Computed values

Crystal & Symmetry & Functional & Atomic volume [A^3/atom] & expt. \\
\hline
Ag4Cu2Ni3 & Cm & PET-OMat-S (machine-learned potential) & 14.0 & - \\
Se8TeO3 & C2 & rev-vdW-DF2 & 23.1 & - \\
Sr3Al3SiGeNbO14 & P3 & SevenNet-0 (machine-learned potential) & 13.4 & - \\
Nb4SiBi2 & I4/mcm & r²SCAN & 20.0 & - \\
Al6Ni2Au3PtZr4Hf2 & Cm & GGA-PBEsol & 17.1 & - \\
KNa2YBr6 & R3 & HSE06 & 34.0 & - \\
SnRh2Ba & P6_3/mmc & GGA-PBEsol & 24.6 & - \\
FeNi3 & P6_3/mmc & GGA-PBEsol & 10.6 & FeNi3 (Pm-3m): volume = 11.14 Å³/atom (diffraction) \\